When ordered In0.125Ga0.875P0.625As0.375 in No. 8 (uniaxially strained by -1% along [010]) is calculated with HSE06@PBE (remark: doubtful: the k-mesh, or the interpolation on it, may be too coarse), the theoretical band gap is 1.56 eV.

When ordered Al0.5In0.5GaO3 in No. 164 ((0001) plane strained biaxially by -0.5%) is calculated with HSE06 hybrid DFT, the theoretical band gap is 3.93 eV.

When InCu2ScO4 in No. 164 (uniaxially strained by +1% along [1-100]) is calculated with GLLB-SC, the theoretical band gap is 2.08 eV.

We ran DFT-LDA on CdZnSe2 in P3m1 (on the lattice of CdZnS2) and found that its theoretical band gap is 0.99 eV. Measurements on unstrained CdZnSe2 (alloy, F-43m) find a band gap of 2.1 eV (experimental value quoted from Adachi's 2009 compilation).

We ran r2SCAN+rVV10 on ordered Hf0.5Zr0.5TaS4 in No. 10 and found that its theoretical band gap is 0.00 eV.

When cubic CsO4Cl in No. 216 is calculated with PBE0@PBE, the theoretical band gap is 7.98 eV.

When InCuSSe in No. 160 (uniaxially strained by +1% along [11-20]) is calculated with HSE06 hybrid DFT (remark: doubtful: the step to a band edge, which was taken from another method's bands, may not hold here), the theoretical band gap is 0.25 eV. When unstrained InCuSSe (alloy, I-42d) is measured, the band gap is 1.2 eV.

We ran GGA-PBE on ordered Hg0.375Zn0.625S in No. 156 and found that its theoretical band gap is 0.49 eV.

When ordered W0.75Mo0.25O3 in No. 25 (ε = +3% along [010], all other strain components zero) is calculated with HSE06 hybrid DFT, the theoretical band gap is 1.38 eV.

We ran HSE06 hybrid DFT on ordered Cd0.5Hg0.5Se0.5Te0.5 in No. 156 (ε = -1.5% along [0001], all other strain components zero) and found that its theoretical band gap is 0.31 eV.

We ran GGA-PBE on Li2NbSbO6 in R-3 and found that its theoretical band gap is 2.66 eV.

When X1-lutetium oxyorthosilicate is calculated with GGA-PBE, the theoretical band gap is 4.56 eV. Measurements on Lu2SiO5 (C2/c) find an optical gap of 6.6 eV (8 K).